| Crystal | Symmetry | Case | Method | Remark | Result | measured |
|---|---|---|---|---|---|---|
| LiCl | P63mc | - | optB88-vdW | without LO-TO splitting | highest zone-center phonon frequency 376 cm⁻¹ | LiCl (Fm-3m): highest zone-centre phonon 201 cm⁻¹ (film, far-infrared transmission) |
| HfZrC2 | P4/mmm | - | DFT-PBE | - | bulk modulus 231 GPa | - |
| alpha-PbO2-type GeO2 | Pbcn | - | DFT-PBEsol | doubtful | energy relative to the P3221 structure -51.96 meV/atom | - |
| Ti₂Si₃C₅ | R3m | at the lattice parameters of Zr₂Si₃C₅ | DFT-PBE | - | mean electron effective mass 0.84 electron masses | - |
| NbSiC₂ | P3m1 | - | DFT-r2SCAN | - | density of states within about 0.2 eV of the Fermi level 0.191 states/eV per atom | - |
| Ti₄W₃IrSi₈ | Pm | +3% uniaxial deformation along [010] | DFT-PBEsol | - | lattice constant a 5.853 Å; lattice constant b 4.085 Å; lattice constant c 9.548 Å; density 8.438 g/cm³; mean distance to the nearest neighbour 2.483 Å; shortest distance from Ir to its first shell of neighbours 2.501 Å | - |
| wurtzite CdSe | P6₃mc | - | PBE+D3(BJ) | - | lowest optical phonon at the zone centre (negative if imaginary) 30.15 cm⁻¹ | - |
| Pb₄MnS₂Te₃ | C2/m | +2% isotropic strain within the (001) plane | DFT-PBEsol | - | longest distance from Mn to its first shell of neighbours 3.132 Å; strain normal to the (001) plane -1.010 % | - |
| KNaAl₂Te₄ | I422 | +1.5% uniaxial deformation along [001] | vdW-DF-cx | - | volume 30.6 Å³ per atom | - |
| Ga₃As₂Sb | Cm | +0.8% uniaxial deformation along [001] | DFT-PBE | - | longest distance from Ga to its first shell of neighbours 2.672 Å; mean transverse strain -0.180 % | - |
| Ca₂TiNbO₆ | P4/mmm | - | DFT-PBEsol | - | density of states within about 0.2 eV of the Fermi level 0.194 states/eV per atom | - |
| Ba₂MnVSb₄ | I4̄m2 | +3% (001) biaxial strain, out-of-plane dimension fixed | MACE-MPA-0 (machine-learned potential) | not the ground state | energy relative to the unstrained cell 14.54 meV/atom; mean in-plane stress, positive in tension 2.361 GPa | - |
| Ta₃SnSe₆ | P6₃/mcm | - | MACE-MPA-0 (machine-learned potential) | - | lowest optical phonon at the zone centre (negative if imaginary) 23.93 cm⁻¹ | - |
| Ti₄Ta₂CN | P3̄m1 | - | DFT (LDA) | - | volume 13.4 Å³ per atom | - |
| EuSr2I6 | C2/c | - | PBE+U | - | largest spin moment on one atom 6.750 μB | - |
| ZrTi2TaVN5 | Imm2 | -1.5% uniaxial strain along [001] | SevenNet-0 (machine-learned potential) | - | volume 10.3 Å³ per atom | - |